[HSE06] HfTiO4 (Pnc2), no spin: heat of formation = -3.39 eV/atom; vs measured: HfTiO4 (orthorhombic alpha-PbO2 type, disordered, Pbcn): formation enthalpy = -2034 kJ/mol (powder, 298 K, oxide-melt solution calorimetry with tabulated oxide enthalpies)
[r2SCAN] CaLi2Te2 (#164): heat of formation = -1.49 eV/atom
[r2SCAN+rVV10] NaAs4O6Br (#12): heat of formation = -1.38 eV/atom
[r2SCAN+rVV10] TlBSe3 (Cc): heat of formation = -0.29 eV/atom
[r2SCAN+rVV10] Cd3GaSb3 (Cm): heat of formation = 0.03 eV/atom
[PBE] Y5Co3C8Cl2 (P1): heat of formation = -0.63 eV/atom
[r2SCAN] Al2FeZr4 (#65): heat of formation = -0.30 eV/atom
[PBE] CaK2XeO6 (#225): heat of formation = -0.86 eV/atom